Calculated properties

* Ba4P2O (Cmce, #64): B1WC theoretical VBM–CBM gap 1.7 eV
* MgSc3Pd2 (P4/mmm, #123): PET-MAD-S 1.6 (machine-learned potential) incompressibility 66 GPa
* 3R-molybdenum(IV) selenide (R3m, #160), +1.5% [1-100] uniaxial strain: PET-MAD-S 1.6+D3(BJ) (machine-learned potential) (remark: without LO-TO splitting) top zone-centre optical mode 352 cm-1 [expt.: MoSe2 (bilayer, P63/mmc): highest zone-centre phonon = 354 cm⁻¹ (few layers, 2 layers, 4 K, near-resonant Raman)]
* PdNiSi2 (Pmc2_1, #26): MACE-MPA-0 (machine-learned potential) volume per atom 13 Å³ per atom
* In3GaN4 (I-42m), +3% biaxial strain in the (001) plane: r²SCAN unit-cell edge length a 5.030 angstrom, lattice constant c 9.323 angstrom, D_calc 6.621 g/cc, mean nearest-neighbour (NN) spacing 2.055 angstrom, minimum first-shell coordination distance d_min of In 2.171 angstrom, distance from In to its farthest first-shell neighbor 2.195 angstrom
* SrCoO6Br (P312, #149): GGA-PBEsol (remark: doubtful) static εr 13
* Ti3Ge (I4/mmm): WC formation energy per atom -0.4 eV/atom
* Ba2ZnF6 (P-3m1, #164), -0.75% [0001] uniaxial strain: HSE theoretical direct gap Eg,dir 8.361 eV